First-principles data

- MgHg2Zn3Te6 (magnesium mercury zinc telluride) in P3m1, point defect V_Te⁰ (site 5 of 6), 48-atom host supercell: HSE06 calculated max. energy gap near EF 0.464 eV, calculated ε(lowest unoccupied) − ε(highest occupied) 0.464 eV
- Ta2O5 (tantalum oxide) in Pmmn: LDA+U calculated max. energy gap near EF 2.096 eV, calculated ε(lowest unoccupied) − ε(highest occupied) 2.096 eV; vs measured: Ta2O5 (phase not stated): band gap 4.0 eV
- Ag2CO3 in P21/m, point defect Co_C, sublattice concentration 1/6: r²SCANh calculated max. energy gap near EF 1.023 eV, highest spin moment of any atom 2.928 Bohr magnetons; vs measured: undoped Ag2CO3 (monoclinic, P21/m): band gap 2.5 eV
- Li2SnGeS4 in Cm, Sb substituting for Ge, 1 in 4: HSE06 (remark: doubtful) calculated max. energy gap near EF 0.856 eV
- Li3AlGa2O6 in C2/m, neutral Ga-on-Li antisite (site 2 of 2), 36-atom cell: GW (G0W0 from PBEsol) calculated max. energy gap near EF 3.623 eV, calculated ε(lowest unoccupied) − ε(highest occupied) 3.035 eV
- RuCd2C6N6 in P-31m, point defect As_N, doped with 5.56% arsenic: HSE06 calculated max. energy gap near EF 3.205 eV, calculated ε(lowest unoccupied) − ε(highest occupied) 3.205 eV
- CsRbPdSe2 (cesium rubidium palladium selenide) in Imm2, point defect V_Rb⁰, 35-atom host supercell: HSE06 (remark: doubtful: the k-mesh, or the interpolation on it, may be too coarse) calculated max. energy gap near EF 1.773 eV
- Ba7F12Cl2 in P-6, neutral Cl vacancy (15-fold site), 42-atom cell: BEEF-vdW calculated max. energy gap near EF 4.466 eV, calculated ε(lowest unoccupied) − ε(highest occupied) 0.570 eV
- BeCdSe2 (beryllium cadmium selenide) in P-4m2, point defect Be_i⁰, 32-atom host supercell: TASK calculated max. energy gap near EF 1.815 eV, calculated ε(lowest unoccupied) − ε(highest occupied) 1.815 eV
- PdTl2Cl6 (palladium thallium chloride) in Fm-3m, point defect Al_Tl, sublattice concentration 1/8: HSE06 calculated max. energy gap near EF 1.490 eV, calculated ε(lowest unoccupied) − ε(highest occupied) 1.490 eV
- Al6C3N2 in R-3m, Be substituting for Al (next to 1 N), 1 in 24: PBEsol calculated max. energy gap near EF 0.723 eV, calculated ε(lowest unoccupied) − ε(highest occupied) 0.000 eV
- Y2CdSe4 in I41/amd, S substituting for Se, 1 in 16: HSE06 calculated max. energy gap near EF 1.510 eV, calculated ε(lowest unoccupied) − ε(highest occupied) 1.510 eV
- LaVO4 in P21/c: HSE06 calculated max. energy gap near EF 5.271 eV, calculated ε(lowest unoccupied) − ε(highest occupied) 5.271 eV; vs measured: band gap 3.4 eV (monoclinic monazite, powder, 300 K, diffuse reflectance)
- MgCu2SiS3Se in Cm, Cl substituting for S (site 1 of 2), 1 in 15: GW (G0W0 from r²SCAN) calculated max. energy gap near EF 1.371 eV, calculated ε(lowest unoccupied) − ε(highest occupied) 1.371 eV
- MgCd2Cl6 (magnesium cadmium chloride), point defect V_Cl⁰ (next to 3 Cd) in a sheet, 27-atom host supercell: HSEsol calculated max. energy gap near EF 2.820 eV, calculated ε(lowest unoccupied) − ε(highest occupied) 1.216 eV, net magnetic moment of the simulation cell (spin only) 1 Bohr magnetons, highest spin moment of any atom 0.125 Bohr magnetons
- HCuOF in P21/c, point defect Zn_Cu, sublattice concentration 1/8: r²SCAN0 calculated max. energy gap near EF 5.740 eV, calculated ε(lowest unoccupied) − ε(highest occupied) 5.740 eV, net magnetic moment of the simulation cell (spin only) 1 Bohr magnetons, highest spin moment of any atom 0.814 Bohr magnetons